Simulation summary

compound, space group, system, method, remark, highest-frequency Γ mode without LO–TO splitting [cm^-1], measured
orthorhombic ordered HgS0.5Se0.25Te0.25, Pmmm, -, SevenNet-0 (machine-learned potential), without LO-TO splitting, 154, -
tetragonal SrC2, I4/mmm, +3% uniaxial strain along [110], DFT (PBE), without LO-TO splitting, 1861, "unstrained SrC2 (I4/mmm): highest zone-centre phonon 1847 cm⁻¹ (powder, Raman)"
CuAu-ordered Ga2AsSb, P-4m2, -1.2% biaxial strain in the (001) plane, MACE-MPA-0 (machine-learned potential), without LO-TO splitting, 230, -
SiGe, Cm, +1.6% biaxial strain in the (010) plane, GFN1-xTB (tight binding), without LO-TO splitting, 418, "Si0.5Ge0.5 (diamond-type random alloy, Fd-3m): highest zone-centre phonon 490 cm⁻¹ (film, 300 K, Raman scattering)"
monoclinic ordered InBr0.25Cl0.25I0.5, Cm, pressurized to 1.5 GPa, DFT (PBEsol), without LO-TO splitting, 122, -
trigonal TlAu3O2, P-3m1, -, DFT (PBEsol), without LO-TO splitting, 550, -
orthorhombic RbCaBr2I, Pmma, at the lattice parameters of CsCaBr2I, MACE-MPA-0 (machine-learned potential), without LO-TO splitting, 183, -
cubic spinel zinc indate, -, -, SevenNet-l3i5 (machine-learned potential), without LO-TO splitting, 557, -